Simulation summary

Q: What does HISS give for Ga2In2S3Se2Te [P1]?
A: The computed minimum direct band gap is 2.624 eV.

Q: What does HSE06 give for Fr5CuO2Te [P4/mmm] (-3% biaxial strain in the (110) plane)?
A: The volume per atom is 39.1 Å3/atom.

Task: estimate the HSE06 result for Ag3Hf2TiZr6 [Cmmm] ((001) plane strained biaxially by -1.5%).
Answer: computed band gap 0.00 eV

Q: What does PBEsol give for Ta8MnMo [P-1] (at 2.5 GPa)?
A: The density of states within about 0.2 eV of the Fermi energy is 0.906 states/eV per atom.

Q: What does r2SCAN give for Ba2O6ScZr [Fm-3m]?
A: The Hill-averaged Poisson ratio is 0.263, the longitudinal sound velocity v_l (polycrystalline) is 6.617 km s⁻¹, the polycrystalline shear wave velocity is 3.753 km s⁻¹ and the θ_D from the mean sound velocity is 505.9 K.

Task: estimate the rev-vdW-DF2 result for N4RuTa3 [P-6m2].
Answer: formation enthalpy -0.78 eV per atom

Q: What does r2SCAN give for Ba4CaSe5 [I4/mmm] (on the lattice of Ba4CaTe5)?
A: The frequency of the lowest Γ-point optical mode (negative values denote imaginary frequencies) is -76.39 cm⁻¹, the average electronic part of the relative permittivity is 4.500, the zero-frequency electronic refractive index (directional average) is 2.121 and the optical anisotropy Δn (n_e − n_o) is -0.004.

Task: estimate the PBEsol result for Al3As2GaP2 [Amm2] (-0.8% uniaxial deformation along [100]).
Answer: static relative permittivity 11.7

Task: estimate the DSH+SOC result for Ag4Br5Na [I4/mmm].
Answer: computed band gap 3.27 eV

Task: estimate the PBEsol result for CaGaIrZn [R3m].
Answer: volume per atom 20.3 Å3/atom

In the lab, unstrained B2V (P6/mmm) shows a volume of 7.82 Å³/atom (diffraction).
Task: estimate the PBEsol result for AlB2-type B2V [P6/mmm] (+3% uniaxial deformation along [0001]).
Answer: volume per atom 7.8 Å3/atom

Task: estimate the LDA result for Ba2IrO6Zn [Fm-3m] (remark: not the ground state; doubtful).
Answer: formation enthalpy -2.27 eV per atom

Task: estimate the r2SCAN result for Ga3AlPSb3 [Amm2] (on the lattice of Ga3AlPAs3).
Answer: computed band gap 0.26 eV

Q: What does MACE-MPA-0 (machine-learned potential) give for F2MnO2Sr2 [I4/mmm] (with the lattice vectors of Sr2CuO2F2) (remark: without LO-TO splitting)?
A: The highest Γ-point phonon frequency is 534 cm⁻¹.

Q: What does PET-OMAD-S (machine-learned potential) give for AlMg6Zn [Pm-3]?
A: The compression modulus is 42 GPa.

As measured, SrAl2O4 (P21) has a volume of 13.71 Å³/atom (diffraction).
Q: What does rigid-ion Morse (force field) give for SrAl2O4 [C2]?
A: The volume per atom is 13.3 Å3/atom.

Q: What does MACE-MPA-0 (machine-learned potential) give for Al2AuBa2 [R-3m]?
A: The volume per atom is 38.6 Å3/atom.

Q: What does PBEsol give for Hf2NPd [R3m]?
A: The electron-phonon resistivity at 300 K is 45.8 μΩ cm.

Task: estimate the MACE-MPA-0 (machine-learned potential) result for AuBa2Zn [P3m1].
Answer: formation enthalpy -0.34 eV per atom

Q: What does HLE16 give for AgZnAsO4 [I-4]?
A: The average electronic part of the relative permittivity is 2.745, the zero-frequency electronic refractive index (directional average) is 1.657 and the optical anisotropy Δn (n_e − n_o) is -0.046.

Q: What does PBEsol give for GeSi6C [R3m] (at 5 GPa)?
A: The density of states within about 0.2 eV of the Fermi energy is 0.073 states/eV per atom.

Q: What does PBEsol give for O6V2Zn [C2] (remark: doubtful: a label or description may not fit the structure that was computed)?
A: The volume per atom is 13.3 Å3/atom.

Q: What does optPBE-vdW give for CaMg2Pd3 [P4/mmm] (with the lattice vectors of CaMg2Ag3)?
A: The frequency of the lowest Γ-point optical mode (negative values denote imaginary frequencies) is 54.71 cm⁻¹.

Task: estimate the mTASK result for Ru3Sb2Ti2 [R3m].
Answer: average electron effective mass 0.76 m_0